Simulation summary

Calculations on Mg₅Sr (P4/mmm, #123) with HSE (remark: doubtful) yield a DOS near E_F (about ±0.4 eV) of 0.380 states/eV per atom.
Calculations on the (110) facet of TaGaBaO₅ (C2/c, #15) (10.7 Å thick) with r²SCAN yield an E_vac − E_CBM of 1.36 eV.
Calculations on a neutral Zn vacancy in Hf5ZnSb3 (P63/mcm) (36-atom cell) with GGA-PBEsol yield a DOS near E_F (about ±0.4 eV) of 0.550 states/eV per atom.
Calculations on the (110) facet of Hf₃Co₂Si₄ (C2/m, #12) (3.6 Å thick) with r²SCAN yield a surface energy per unit area of 2.15 J/m2.
With HSE, we obtain for a (100) film of Ir2CoNi (about 7 Å thick, with Ru for the outermost Co) a magnetic moment per atom of 0.97 μ_B/atom.
Calculations on the (010) facet of NiIrY₂ (Amm2, #38) (3.9 Å thick) with HSE yield a theoretical band gap E_g of 0.00 eV.
With revTPSS, we obtain for the (101̄0) facet of Mg₂CaS₃ (P3̄m1, #164) (9.8 Å thick) an E_vac − E_CBM of 3.23 eV.
With PBEsol+D3, we obtain for a 2D sheet of BiSbTe₃ (R3m, #160) (1L) an E_vac − E_CBM of 4.46 eV.
With GGA-PBEsol, we obtain for the Zn_Li defect in cubic AlLiK₂H₆ (site fraction 1/4) a theoretical max. energy gap near E_F of 1.473 eV and a theoretical energy gap between occupied and unoccupied states of 0.000 eV.
With HSE12, we obtain for the (100) facet of TiYGe (I4/mmm, #139) (6.0 Å thick) (remark: doubtful: it includes the strain energy of another functional's geometry) a surface energy per unit area of 1.73 J/m2.
With LDA, we obtain for the (010) surface of Ba2AgCu (P21/m) (9.3 Å film) an electron work function of 1.73 eV.
With HSE, we obtain for the Mg_Zn defect in ZnNiAs (F4̄3m, #216) (site fraction 1/8) a DOS near E_F (about ±0.4 eV) of 0.344 states/eV per atom.
With GGA-PBEsol, we obtain for the (110) surface of YbHg (Pm-3m) (10.4 Å film) (remark: doubtful) a DOS near E_F (about ±0.2 eV) of 2.061 states/eV per atom.
With HSE, we obtain for the Ag_Zn defect (site 1 of 2) in ordered Mg₀.₂₅Zn₀.₇₅Se (I4̄2m, #121) (site fraction 1/12) a theoretical energy gap between occupied and unoccupied states of 0.000 eV.
With GGA-PBEsol, we obtain for CrMo3C2 (Fmm2) an atomic volume of 10.9 Å³ per atom.
Calculations on the neutral Ca_Pd defect (site 2 of 2) in Pd₆YCa (P6̄m2, #187) (periodic cell with 24 atoms) with r2SCAN+SOC yield a DOS near E_F (about ±0.4 eV) of 0.331 states/eV per atom.
Calculations on the Hf_U defect in InNi₂U (Fm3̄m, #225) (site fraction 1/8) with HSE (remark: doubtful: the cells may differ in a second way, such as a distortion that only some of them made, so their differences needn't come from the stated change) yield a DOS near E_F (about ±0.4 eV) of 0.663 states/eV per atom.
With r²SCAN, we obtain for PdSrSb (I4₁md, #109) an E_f of -1.02 eV per atom.
With PET-MAD-S 1.6 (machine-learned potential), we obtain for the Te_Sb defect (site 5 of 7) in Ga₅In₂Sb₇ (P1, #1) (site fraction 1/14) an energy of substitution of -0.06 eV.
Calculations on the (010) facet of WTi₂CaO₈ (C2/m, #12) (9.6 Å thick) with HSE yield a theoretical band gap E_g of 3.24 eV.
Calculations on the (112̄0) facet of Al₅Ga (P6̄m2, #187) (8.5 Å thick) with GGA-PBEsol (remark: doubtful) yield a DOS near E_F (about ±0.2 eV) of 0.363 states/eV per atom.
Calculations on the Pb_Al defect (site 3 of 4) in ZrHf₂Al₄C₆ (R3m, #160) (site fraction 1/16) with r2SCAN+SOC (remark: doubtful: it includes the strain energy of another functional's geometry) yield an energy of substitution of 3.90 eV.
With HSE, we obtain for the (100) facet of orthorhombic yttrium indate (8.7 Å thick) a theoretical band gap E_g of 3.28 eV. Experimentally, bulk YInO3 (P63cm) has a band gap of 3.8 eV (powder, diffuse reflectance edge).
With r2SCAN+rVV10, we obtain for the Cu_Fe defect in Al₂Fe₃Ge (P6₃/mmc, #194) (site fraction 1/18) a DOS near E_F (about ±0.4 eV) of 0.476 states/eV per atom, a spin polarization around the Fermi energy of -16.91 %, a total magnetic moment per cell of 32.02 μB and a highest spin magnetic moment among all atomic sites of 2.187 μB.